First-principles data

HISS run on hexagonal Rh3CaGe2 [#191], -3% [0001] uniaxial strain, lateral dimensions fixed finished: theoretical bandgap energy = 0.00 eV
MS0 run on cubic Hf3MgN [#221] finished: theoretical bandgap energy = 0.00 eV
SCAN run on rhombohedral LiNO3 (lithium nitrate) [#167], ε_[1-100] = +1%, uniaxial finished: theoretical bandgap energy = 3.52 eV
CAM-B3LYP run on monoclinic Cd4Sn2Se3Te3 [#8] finished: theoretical bandgap energy = 3.54 eV
DFT-r2SCAN run on rhombohedral SnGa2PtO6 [#146] finished: theoretical bandgap energy = 0.00 eV
DD-r2SCANH run on α-uranium trioxide [#164] finished: theoretical bandgap energy = 2.95 eV [experimental value: UO3 (P-3m1): band gap 2.26 eV (film, UV-vis spectroscopy)]
DD-RSH-CAM run on hexagonal SbCl5 (antimony pentachloride) [#194], under 0.5 GPa finished: theoretical bandgap energy = 4.84 eV
rev-vdW-DF2 run on rhombohedral GeAs2Te4 [#166], ε_[11-20] = -2%, uniaxial (remark: doubtful: the gap is so narrow that the bands may be crossed or inverted) finished: theoretical bandgap energy = 0.07 eV
DFT-r2SCAN run on orthorhombic TlCsF2 [#38] finished: theoretical bandgap energy = 3.52 eV
optPBE-vdW run on tetragonal Mo8Ta [#139], +1.5% biaxial strain parallel to (100), zero out-of-plane strain finished: theoretical bandgap energy = 0.00 eV
r2SCANh run on rhombohedral SnC (tin carbide) [#160] finished: theoretical bandgap energy = 1.54 eV
HSE12 run on hexagonal Lu2AsTe [#194] finished: theoretical bandgap energy = 0.00 eV